First-principles data

EAM (force field) run on FePd2Ni6 (C2/m), (010) surface, 5.3 Å film finished: surface energy γ = 1.7 J/m2
HISS run on Sc3Pd2In3(10-10) slab (#189), slab thickness = 19.2 Å (remark: doubtful: it includes the strain energy of another functional's geometry) finished: surface energy γ = 1.6 J/m2
DFT-PBEsol run on V6FeIr (Pm-3), neutral N interstitial, 32-atom cell finished: N(E) within ~0.4 eV of EF = 0.825 states/eV per atom
DFT-PBEsol run on WCo2Ga (#123) finished: N(E) within ~0.4 eV of EF = 0.627 states/eV per atom
DFT-HSE06 run on Ru2PtCuAl2 (#123) finished: N(E) within ~0.2 eV of EF = 0.736 states/eV per atom
DFT-PBEsol run on Ba2SrPt7B2 (#12), neutral B vacancy, vs. pure elements, 36 atoms/cell finished: formation enthalpy = 1.4 eV
optPBE-vdW run on CaAl2S4 (I422) finished: theoretical width of the largest electronic gap close to EF = 3.484 eV, theoretical highest occupied to lowest unoccupied eigenvalue gap = 3.484 eV; vs observed: CaAl2S4 (Fddd): band gap = 4.63 eV (single crystal, 300 K, optical energy gap)
r2SCAN+rVV10 run on CoTeS2 (R-3m), neutral Co vacancy, 28-atom cell finished: N(E) within ~0.4 eV of EF = 0.379 states/eV per atom
LDA (VWN) run on Sn2Se3 (#166) finished: N(E) within ~0.2 eV of EF = 0.420 states/eV per atom
DSH run on chalcopyrite ZnSiP2 (I-42d), Pt substituting for Zn, 25% Pt finished: theoretical width of the largest electronic gap close to EF = 0.928 eV, theoretical highest occupied to lowest unoccupied eigenvalue gap = 0.000 eV, largest on-site spin moment = 0.000 Bohr magnetons; vs observed: undoped ZnSiP2 (chalcopyrite, I-42d): band gap = 2.07 eV (298 K, pseudodirect, possibly indirect)
DFT-HSE06 run on Cd4ZnTe5 (Cm), Bi substituting for Te (site 3 of 5), 1 in 15 finished: theoretical width of the largest electronic gap close to EF = 1.176 eV, theoretical highest occupied to lowest unoccupied eigenvalue gap = 0.000 eV; vs observed: Cd0.8Zn0.2Te (alloy, F-43m): optical gap = 1.57 eV (300 K, transmission cut-on energy, optical transmission)
DFT-r2SCAN run on IrRh2CoAl4(10-10) slab (#166), slab thickness = 4.8 Å finished: surface energy γ = 2.4 J/m2
SevenNet-l3i5 (machine-learned potential) run on Pt3Ag5 (#65) finished: V/N = 17 Å^3/atom
MVS run on Au3Sb2(010) slab (#55), slab thickness = 4.2 Å (remark: doubtful) finished: workfunction = 4.7 eV
DFT-HSE06 run on Hf2Zr3S7Se3, Ti substituting for Hf (next to 2 S and 4 Se) in a sheet, 1 in 4 finished: lattice parameter a = 3.685 Å, b-axis length = 31.84 Å, thickness excluding van der Waals radii = 3.275 Å, average nearest-neighbor distance at the 6-coordinate dopant site = 2.533 Å, change in the in-plane area per atom = -1.103 %
HISS+SOC run on ScInSe2(11-20) slab (#160), slab thickness = 7.6 Å (remark: doubtful: it includes the strain energy of another functional's geometry) finished: surface energy γ = 0.5 J/m2
MACE-MPA-0 (machine-learned potential) run on ScNbPd14 (P4/mmm), neutral Pd vacancy (site 4 of 5), 32-atom cell, from the pure elements finished: formation enthalpy = 1.6 eV
DFT-r2SCAN run on Ba3AlSb2O9 (#164), S at the O position (next to 2 Sb), site fraction 1/18 (remark: doubtful) finished: substitutional energy = 3.9 eV
DFT-r2SCAN run on MnPdAl2(110) slab (#123), slab thickness = 6.0 Å finished: magnetization M = 0.9 μ_B/atom
DFT-r2SCAN run on Bi2O2Te (#139), Mg at the Bi position, dopant: Mg, 25% finished: lattice parameter a = 3.887 Å, unit-cell parameter c = 13.39 Å, average nearest-neighbor distance at the 4-coordinate dopant site = 2.045 Å, volume change per atom = -0.583 %
DFT-HSE06 run on NbW3Mo2C3 (P3m1), Ti substituting for Nb, 1 in 4 finished: N(E) within ~0.4 eV of EF = 0.339 states/eV per atom
DFT-PBEsol run on Ti2TaNbC3 (R3m) finished: lowest optical-branch frequency at the BZ center (negative for an imaginary mode) = 89.16 cm-1
DFT-r2SCAN run on LaAu2GaSn(100) slab (#129), slab thickness = 9.1 Å finished: theoretical band gap = 0.0 eV
DFT-PBEsol run on TiTaSi, (100) film, about 11 Å thick (on the ordered crystal's own axes), with Zr for the outermost Ti finished: workfunction = 4.0 eV